Calculated properties

| crystal | symmetry | system | functional | remark | calculated energy gap [eV] | experimental value |
|---|---|---|---|---|---|---|
| ZrAu₄Zn₃ | P4/mmm | - | r2SCAN | - | 0.00 | - |
| AgPt₅ | P4/mmm | on the lattice of AgAl5 | optB88-vdW | - | 0.00 | - |
| Ir₇Cd | Fm-3m | - | HSE06 | - | 0.00 | - |
| HfTiCSb | P6₃mc | - | HSE06 | - | 0.00 | - |
| Co₂PdAl₃ | P-3m1 | - | PBEsol | - | 0.00 | - |
| Ti₄C₃ | I4/mmm | - | r2SCAN+D3(BJ) | - | 0.00 | - |
| Mn₅SbAs₄ | Immm | - | r2SCAN | - | 0.00 | - |
| In₃GaP₄ | Pmm2 | on the lattice of In3GaAs4 | HISS+SOC | - | 1.20 | In0.75Ga0.25P (P63mc): band gap = 1.6 eV (nanostructure, 10 K, photoluminescence assigned to band-to-band emission) |
| BTaO4 | I41/amd | - | HSE06 | - | 5.25 | - |
| Mg2NbN3 | C2/m | - | HSE06 | - | 1.78 | - |
| GaAl3AsSb3 | Amm2 | at 4 GPa | PBE0 | - | 1.33 | - |
| Be₂CdZn₂S₅ | R3m | - | PBEsol | - | 2.10 | - |
| MgLiCuSnS4 | I-4 | +3% biaxial strain in the (001) plane | HSE06 | - | 2.11 | - |
| In₄As₂PSb | I-4 | +1% biaxial strain in the (001) plane | HSE06 | - | 0.39 | - |
| SnGe₄Si | Imm2 | at 3 GPa | rMS-RPBEl | - | 0.19 | - |
| W₃RhAl₄ | Cmmm | - | HISS | - | 0.00 | - |
| Ga₆BAs₇ | R3m | - | revPBE0 | - | 1.24 | - |
| Ca4SeS5 | Cm | on the lattice of Ba4SeS5 | HSE06 | doubtful: a control may not isolate what it is meant to, or may not be quite as described | 2.74 | - |
| Mg2NbIn | P4/mmm | - | PBEsol | - | 0.00 | - |
| Ba₄Zn₂SbAsBi₂ | Cm | on the lattice of Sr4Zn2SbAsBi2 | PBEsol | doubtful: the gap is so narrow that the bands may be crossed or inverted | 0.05 | - |
| MnO | P6₃mc | on the lattice of CdO | HISS | - | 1.53 | unstrained MnO (Fm-3m): band gap = 3.6 eV (298 K) |
| LiAgGa₂S₄ | I-4 | - | PBEsol+D3(BJ) | - | 1.96 | - |
| Bi₂TeO₆ | Ccce | - | HSE06 | - | 2.75 | - |
| Cd₄ZnSe₅ | I-4m2 | - | r2SCAN | - | 1.12 | - |
| Ga4BAs5 | I-4m2 | +2% uniaxial strain along [100], other dimensions held | revPBE0 | - | 1.68 | - |
| GaIn2AlN4 | Cmmm | - | HSE06 | - | 1.85 | - |
| MoWSe₃Te | P3m1 | - | HSE06+D3(BJ) | - | 0.98 | - |
| CuAlSO | P2/m | - | DSH | - | 2.29 | - |
| argutite (GeO₂) | - | -1.5% biaxial strain in the (110) plane | OFR2 | - | 2.03 | unstrained GeO2 (rutile, P42/mnm): band gap = 4.6 eV |
| TiSi4C5 | P3m1 | - | TPSSh | - | 1.70 | - |
| PdPtB₂ | I-4m2 | at 4.5 GPa | AM05 | - | 0.00 | - |
| PbMg₂ZnSe₄ | Pm | on the lattice of PbCd2ZnSe4 | BEEF-vdW | - | 0.81 | - |